Simulation summary

crystal; symmetry; system; theory; cell volume per atom [Å^3/atom]; expt.
zinc silicon nitride (ZnSiN2); P3m1; under 3 GPa; WC; 10.3; -
HgCd2Te3; P3m1; -; PET-MAD-S 1.6 (machine-learned potential); 35.3; -
ordered Nb0.5Ta0.5C; P4/mmm; -; DFT-PBEsol; 11.0; -
V2ZnCdO7; C2; -; DFT (LDA); 12.4; -
Si2CN4; Aea2; under biaxial strain of -2% in the (001) plane; DFT-PBE; 13.1; -
MoNbTa2P4; P3m1; -; PET-OMAD-S (machine-learned potential); 15.1; -
tellurium dioxide (TeO2); Pmc2_1; -; PET-OMat-S+D3(BJ) (machine-learned potential); 15.3; TeO2 (P41212): volume = 14.70 Å³/atom (diffraction)
wurtzite CuCl; P63mc; -; GFN1-xTB (tight binding); 20.9; volume = 21.25 Å³/atom (diffraction)